Computed values

NbCoSn [F-43m], -1.5% biaxial strain in the (001) plane by DFT (PBEsol) → mean atomic volume 17 A^3/atom [observed: unstrained NbCoSn (F-43m): volume 17.53 Å³/atom (diffraction)]
Hf2Se3Te [P-3m1], P-3m1 order with 25% unlike pairs by r²SCAN+rVV10 (remark: doubtful: it includes the strain energy of another functional's geometry) → ΔHf -1.4 eV atom⁻¹
Al4PAs3 [Pmm2], on the lattice of Ga4PAs3 by TPSS (remark: doubtful) → directionally averaged hole effective mass (harmonic mean) 0.311 m_0
ordered Ge₀.₂₅Si₀.₇₅O₂ [Immm], +0.75% biaxial strain in the (001) plane by rigid-ion Morse (force field) → elastic strain energy 1.993 meV per atom, average of the two in-plane principal stresses (tension taken as positive) 4.876 GPa
ScInN2 [R-3m], -2% biaxial strain in the (0001) plane by DFT-LDA → computed band gap 1.6 eV
W₃VS₇Se [P3m1] by PBE+D3(BJ) → mean atomic volume 17 A^3/atom
Y₂Al₅N₇ [R3̄m], on the lattice of Y2Sc5N7 by r2SCAN meta-GGA → computed lowest direct bandgap 2.256 eV
Ba2SiVS6 [P-3m1] by DFT (PBEsol) → net magnetization 0.1 μB per atom
WSSe [P3̄m1], +2% uniaxial strain along [11-20], other dimensions held by MS2 → computed lowest direct bandgap 1.641 eV [observed: WSSe (alloy, P63/mmc): optical gap 1.77 eV (1 layer, micro-photoluminescence peak)]
HfCo₆Si₂Ge₄ [P6̄m2] by DFT-LDA → mean atomic volume 12 A^3/atom
Sr₃HfTi₂O₉ [P4/mmm], -0.8% biaxial strain in the (110) plane by r2SCAN meta-GGA → εzz (z normal to the (110) plane) 0.519 %
copper indium diselenide (CuInSe₂), freestanding sheet by HSEsol → E_vac − E_VBM 6.1 eV
Cs₂HgS [Fm3̄m] by vdW-DF-C09 → elastic stiffness c44 19.19 GPa, Poisson's ratio (Hill) 0.330, polycrystalline P-wave velocity 2.525 km/s, vt (polycrystal) 1.272 km/s, Debye temperature derived from elastic moduli 131.0 K
Al₂B₃N₄P [Imm2], +3.38% shear strain between [001] and [100] by revTPSS (remark: doubtful) → directionally averaged hole effective mass (harmonic mean) 0.404 m_0
Li₂FCl [P4/mmm] by PBE+D3(BJ) (remark: doubtful) → directionally averaged hole effective mass (harmonic mean) 0.947 m_0
CrWN₂ [P6̄m2], -1% biaxial strain in the (0001) plane by DFT-LDA → net magnetization 0.0 μB per atom
InY₃Al₂N₆ [P3m1] by DFT (PBEsol) → mean atomic volume 15 A^3/atom
Au₂AgGe [Amm2] by DFT (PBEsol) → computed band gap 0.0 eV
ZnAl [Fd-3m], on the lattice of LiAl by rSCAN (remark: doubtful) → density of electronic states g(E) within roughly 0.2 eV on either side of the Fermi level 0.343 states/eV per atom
VCd₂Ge [P4/mmm] by DFT (PBE) → net magnetization 0.6 μB per atom
InAlO₃ [C2/m] by HSE06@PBE → computed band gap 4.3 eV
protactinium oxytribromide (PaOBr₃) [C2/m], +2.4% shear strain between [100] and [010] by rVV10 (remark: without LO-TO splitting) → ω_max(Γ) 554 cm⁻¹
Al₃PAs₂ [Imm2] by PET-OMAD-S (machine-learned potential) → arithmetic mean of the Voigt and Reuss shear moduli 37.46 GPa, Hill-averaged Young's modulus 95.79 GPa, Poisson's ratio (Hill) 0.279, empirically predicted hardness HV 5.656 GPa, polycrystalline P-wave velocity 6.093 km/s, vt (polycrystal) 3.375 km/s
HfO2 [C2/m] by optB88-vdW (remark: doubtful) → directionally averaged hole effective mass (harmonic mean) 3.734 m_0